Computed values

When chalcopyrite AlCuSe2 (space group I-42d) is calculated with LDA, the cell volume per atom is 21 Å3/atom. As measured, it has a volume of 21.54 Å³/atom (diffraction). When hexagonal CdPt3 (space group P-6m2) is calculated with r2SCAN, the cell volume per atom is 16 Å3/atom. We ran PET-MAD-S 1.6 (machine-learned potential) on hexagonal AlAuHf (space group P-6m2) and found that its cell volume per atom is 18 Å3/atom. We ran r2SCAN on orthorhombic SnTaZr2 (space group Cmcm) and found that its cell volume per atom is 21 Å3/atom. We ran r2SCAN+rVV10 on tetragonal Al4AsS3 (space group I4/mmm) and found that its cell volume per atom is 17 Å3/atom. We ran rVV10 on rhombohedral InGeS (space group R-3m) and found that its cell volume per atom is 27 Å3/atom. When Sc2InN3 (space group P-3m1) (+1% uniaxial strain along [0001]) is calculated with PBEsol, the cell volume per atom is 12 Å3/atom. We ran CAM-B3LYP on PbSnSSe (space group R3m) (at 1 GPa) (remark: doubtful: it relaxed to a cell whose proportions differ from the given one's by over 8%) and found that its cell volume per atom is 29 Å3/atom. When triclinic ordered Sr0.5Ca0.5Sb2 (space group P-1) is calculated with optB88-vdW, the cell volume per atom is 31 Å3/atom. We ran HSE06 on monoclinic Gd2Si2O7 (space group C2/m) (+1.5% biaxial strain in the (100) plane) and found that its cell volume per atom is 14 Å3/atom. Measurements on unstrained Gd2Si2O7 (P-1) find a volume of 12.29 Å³/atom (diffraction). When rhombohedral MoTa2N3 (space group R32) is calculated with HSE06, the cell volume per atom is 10 Å3/atom. When tetragonal SnCaAg2S4 (space group I-42m) is calculated with LDA, the cell volume per atom is 24 Å3/atom. When zinc-blende GaN (at 6 GPa) is calculated with r2SCAN, the cell volume per atom is 11 Å3/atom. Experiment gives GaN (P63mc) at ambient pressure a volume of 11.52 Å³/atom (diffraction). When rhombohedral ordered Sr0.5Ca0.5O (space group R-3m) (-3% biaxial strain in the (11-20) plane) is calculated with PET-OMat-S (machine-learned potential), the cell volume per atom is 15 Å3/atom. We ran rVV10 on hexagonal ordered W0.5Mo0.5S2 (space group P-6m2) and found that its cell volume per atom is 19 Å3/atom. When monoclinic SnInAu (space group P2/m) is calculated with PBEsol, the cell volume per atom is 23 Å3/atom.